orthorhombic ZnGeN2 [Pna21] (+2% uniaxial strain along [001], other dimensions held) was studied in hybrid DFT (HSE06), where its computed band gap E_g equals 3.04 eV. As measured, unstrained ZnGeN2 (Pna21) has a band gap of 3.2 eV (powder, diffuse reflectance at room temperature).

Within hybrid DFT (HSE06), Al2SSeTe [Cm] is found to have a Θ_D (elastic) of 251.6 K.

Within DFT-PBEsol, Al2 Fe3 Mn1 [Cmmm] is found to have a cell volume per atom of 11.2 Å3/atom.

Co5 Ni4 Pt1 [P3m1] was studied in TM (remark: doubtful: it includes the strain energy of another functional's geometry), where its heat of formation equals 0.05 eV atom⁻¹.

CrFe2Si3 [Cmmm] was studied in DFT-PBEsol, where its calculated density equals 5.189 g/cm³, its average nearest-neighbor distance equals 2.382 Å, its length of lattice vector a equals 4.803 Å, its lattice constant b equals 8.575 Å, its unit-cell edge length c equals 3.853 Å and its average of the 10 shortest interatomic distances from the Cr site equals 2.428 Å.

Within DFT-PBEsol, Bi4 Cd3 Cu4 Mg1 [P-43m] is found to have a cell volume per atom of 21.9 Å3/atom.

Within DFT-PBEsol, Hf6 N1 O1 [P-3] (ε_biax = +1% in the (0001) plane) is found to have a cell volume per atom of 17.1 Å3/atom.

Cr4 Mg1 Mo1 [F-43m] was studied in optPBE-vdW, where its computed band gap E_g equals 0.00 eV.

Within MACE-MPA-0 (machine-learned potential), Au1 Ba2 Sc1 Se6 [Fm-3m] is found to have a heat of formation of -1.02 eV atom⁻¹.

Within rVV10, C3H20N4S10 [Fmm2] (at 1 GPa) (remark: without LO-TO splitting) is found to have a highest phonon wavenumber at q = 0 (without LO–TO splitting) of 3070 cm⁻¹.

K1 Nb1 O4 Rb2 [I-42m] was studied in DFT-PBEsol, where its bulk elastic modulus equals 32 GPa.

Within DFT (r2SCAN), Fe1 Si2 V2 [P4/mbm] (remark: doubtful) is found to have a heat of formation of -0.39 eV atom⁻¹.